Simulation summary

With PBEsol, we obtain for LaIrGeN (P4/nmm, tetragonal) a lattice constant a of 4.028 Å, a lattice constant c of 8.452 Å, a density of 10.12 g/cm³ and a mean distance to the nearest neighbour of 2.127 Å.
Calculations on Ti3RuCd2 (P4/mmm, tetragonal) with PBEsol yield a lattice constant a of 3.052 Å, a lattice constant c of 10.80 Å, a density of 7.751 g/cm³, a mean distance to the nearest neighbour of 2.757 Å and a mean distance from Cd to its 8 nearest neighbours of 2.913 Å.
Calculations on tetragonal LaVO4 (I4_1/amd, tetragonal) with r²SCAN yield a lattice constant a of 7.467 Å, a lattice constant c of 6.544 Å, a density of 4.621 g/cm³ and a mean distance to the nearest neighbour of 1.838 Å. Experimentally, LaVO4 (I41/amd) has a = 7.458, c = 6.542 Å (X-ray diffraction).
Calculations on CdZn3SeTe3 (R3m) (at 4 GPa) with r²SCAN yield a lattice constant a of 4.230 Å, a lattice constant c of 41.41 Å, a density of 5.979 g/cm³, a mean distance to the nearest neighbour of 2.542 Å, a shortest distance from Zn to its first shell of neighbours of 2.404 Å and a longest distance from Zn to its first shell of neighbours of 2.590 Å.